Computed values

r2SCAN+U run on NaMnO2 (Pnma) finished: highest magnetic moment on any atom = 3.29 μ_B, saturation magnetisation μ_0M_s = 0.00 T, E(lowest non-FM order) − E(FM) = -46 meV per magnetic atom; vs experiment: NaMnO2 (C2/m): ordered moment 2.92 μB (for Mn)
DFT (r2SCAN) run on Co5H (I4/m) finished: highest magnetic moment on any atom = 1.83 μ_B, saturation magnetisation μ_0M_s = 1.86 T, spin polarization ratio at the Fermi energy (absolute value) = 66 %, E(lowest non-FM order) − E(FM) = 237 meV per magnetic atom
r2SCAN+U run on Tl2MgNiF6 (P4/mmm) finished: highest magnetic moment on any atom = 1.76 μ_B, saturation magnetisation μ_0M_s = 0.00 T, E(lowest non-FM order) − E(FM) = -20 meV per magnetic atom
DFT (r2SCAN) run on LaYOsIr3 (R-3m) finished: highest magnetic moment on any atom = 0.17 μ_B, saturation magnetisation μ_0M_s = 0.03 T, spin polarization ratio at the Fermi energy (absolute value) = 8 %, E(lowest non-FM order) − E(FM) = 0.3 meV per magnetic atom